{"formula": "Pb2 S1 Se1", "sg": "#38", "lab value": "PbS0.5Se0.5 (alloy, Fm-3m): band gap 0.33 eV (300 K)", "xc": "B3LYP", "calculated energy gap [eV]": 1.77}
{"formula": "O4 Ti1 W1", "sg": "#65", "case": "-2% (010) biaxial strain", "xc": "revPBE", "calculated energy gap [eV]": 0.00}
{"formula": "S1 Te2 Zn3", "sg": "#21", "xc": "HSE06@PBE", "calculated energy gap [eV]": 2.00}
{"formula": "Ga3 In1 S1 Se3", "sg": "#156", "case": "[1-100] axis strained by +4.5%, remaining dimensions unchanged", "xc": "PBE0+D3(BJ)-ATM", "calculated energy gap [eV]": 1.64}
{"formula": "L12 AuCu3", "case": "(001)-plane biaxial strain: +1.6%, cell clamped out of plane", "lab value": "unstrained AuCu3 (Pm-3m): band gap 0 eV (a metal, no gap)", "xc": "PBE", "calculated energy gap [eV]": 0.00}
{"formula": "F4 Mg1 Zn1", "sg": "#65", "case": "+3% shear deformation between [010] and [001]", "xc": "HSE06@PBE", "calculated energy gap [eV]": 7.29}
{"formula": "2H-carborundum", "sg": "#186", "lab value": "band gap 3.2 eV (2H)", "xc": "GW (G₀W₀@PBE)", "calculated energy gap [eV]": 3.13}
{"formula": "Pb3SiC2", "sg": "P3m1", "case": "at 3 GPa", "xc": "PBE", "calculated energy gap [eV]": 0.00}
{"formula": "Mg3 O4 Zn1", "sg": "#166", "xc": "HSE03", "calculated energy gap [eV]": 4.92}
{"formula": "AgF", "sg": "Pm-3m", "case": "+2% biaxial strain in the (001) plane, other dimensions held", "lab value": "unstrained AgF (Fm-3m): band gap 2.8 eV (4.8 K)", "xc": "PBEsol", "calculated energy gap [eV]": 0.00}
{"formula": "Co1 Rh1 Ru1 Ta1", "sg": "#47", "xc": "WC", "calculated energy gap [eV]": 0.00}
{"formula": "Cs1 Cu2 Hf2 N4 Rb1", "sg": "#121", "case": "+1% (001) biaxial strain", "xc": "HSEsol", "calculated energy gap [eV]": 1.09}
{"formula": "Na2 Te4 Zn3", "sg": "#215", "xc": "HSE06@PBE", "calculated energy gap [eV]": 1.90}
{"formula": "Ge2 S3 Sn1", "sg": "#164", "xc": "PBEsol", "calculated energy gap [eV]": 0.00}
{"formula": "Al3 Ga2 In1 N6", "sg": "#8", "xc": "GW (G₀W₀@PBE)", "calculated energy gap [eV]": 3.64}
{"formula": "As1 Ga1 Lu1 P1", "sg": "#25", "case": "+1.6% (010) biaxial strain", "xc": "PBE0@PBE", "remark": "doubtful: the step to a band edge, which was taken from another method's bands, may not hold here", "calculated energy gap [eV]": 1.58}
{"formula": "Na2NiAlF7", "sg": "Imma", "case": "+3.6% shear strain between [100] and [001]", "xc": "HSE06", "calculated energy gap [eV]": 6.33}
{"formula": "Ca2 Cd1 Cl8 Sn1", "sg": "#99", "case": "at a pressure of 1.5 GPa", "xc": "PBE+D3(BJ)", "calculated energy gap [eV]": 1.77}
{"formula": "Au2 Li1 Zr1", "sg": "#225", "case": "at a pressure of 2 GPa", "xc": "RPBE", "calculated energy gap [eV]": 0.00}
{"formula": "alpha-beryllium dibromide", "xc": "HSE06@PBE", "calculated energy gap [eV]": 6.53}
{"formula": "Ga1 In1 P2", "sg": "#156", "case": "in the unit cell of InGaAs2", "lab value": "unstrained Ga1 In1 P2 (phase not stated): band gap 1.8 eV", "xc": "PW91", "calculated energy gap [eV]": 0.00}
{"formula": "BaS2", "sg": "I4/mmm", "lab value": "BaS2 (C2/c): band gap 2.7 eV (film, 295 K, optical transmission)", "xc": "GW (G₀W₀@PBE)", "calculated energy gap [eV]": 2.63}
{"formula": "cubic antiperovskite Ca3NBi", "xc": "HSE06@PBE", "calculated energy gap [eV]": 1.32}
{"formula": "Cd1 O3 Sn2", "sg": "#35", "xc": "PBE+D3(BJ)", "calculated energy gap [eV]": 0.00}
{"formula": "Ge1 Se2 Sn1", "sg": "#31", "xc": "GW (G₀W₀@PBE)", "calculated energy gap [eV]": 0.70}
{"formula": "As1 Ga3 N2", "sg": "#44", "case": "+6.75% shear deformation between [100] and [010]", "xc": "LDA", "calculated energy gap [eV]": 0.00}
{"formula": "calcite-type ferric borate", "case": "FM ordering", "xc": "HSE03", "calculated energy gap [eV]": 2.34}
{"formula": "Ga2SeS", "sg": "P-6m2", "case": "P-6m2 order with 33% unlike pairs", "xc": "HSE06@PBE", "calculated energy gap [eV]": 1.76}
{"formula": "Al1 As1 In3 N3", "sg": "#6", "xc": "vdW-DF2", "calculated energy gap [eV]": 0.00}
{"formula": "Al4 As3 Sb1", "sg": "#8", "xc": "HSE06", "calculated energy gap [eV]": 1.73}
{"formula": "PdS2", "sg": "Pa-3", "case": "on the lattice of PdSe2", "lab value": "unstrained PdS2 (Pbca): band gap 0.7 eV", "xc": "LAK", "calculated energy gap [eV]": 0.00}
{"formula": "SnGe", "sg": "Fmmm", "case": "+3.6% shear strain between [100] and [010]", "xc": "PBEsol", "calculated energy gap [eV]": 0.00}